Computed values

Pd4Se (space group P-421c), under biaxial strain of -1% in the (001) plane | r2SCAN | volume 15.7 Å³/atom
Al3Ga4P7 (space group R3m) | PBEsol | theoretical smallest direct gap 1.735 eV
PtTiSSe3 (space group Pm), under biaxial strain of -0.75% in the (100) plane | LDA | theoretical band gap 0.00 eV
MgNi2FeN (space group P4/mmm) | r2SCAN | lattice constant a 3.856 Å | lattice constant c 3.753 Å | density 6.295 g/cm³ | mean distance to the nearest neighbour 2.060 Å | mean distance from Mg to its 12 nearest neighbours 2.702 Å
Mg2K2PSb (space group P4mm) | PBEsol | volume 27.6 Å³/atom
KBrI2 (space group P63/mmc) | evGW@r2SCAN | theoretical band gap 4.70 eV
Ca2Fe3CoSi2P2 (space group C2) | r2SCAN | density of states within about 0.4 eV of the Fermi level 0.575 states/eV per atom | highest zone-centre vibration of the computed cell 424.4 cm⁻¹ | energy of mixing from CaCo2SiP and CaFe2SiP in the I4mm structure -15.77 meV/atom
B2NP (space group I-42d) | AM05 | volume 8.6 Å³/atom
MgGeO3 (magnesium metagermanate) (space group Pmma) | rev-vdW-DF2 | mean electron mass 0.32 m_e
Sc3InO (space group Pmmm) | r2SCAN | energy of formation -1.56 eV/atom
LaSrPS (space group R3m) | HSE06 | theoretical smallest direct gap 1.778 eV
orthorhombic tungsten phosphide | MN15-L | theoretical band gap 0.00 eV; vs observed: band gap = 0 eV (a metal, no gap)